First-principles data

In experiments on HfSi (Pnma), the volume is 16.97 Å³/atom (diffraction). HfSi (Cmcm) was studied in PBE, where its mean atomic volume equals 18 Å³/atom.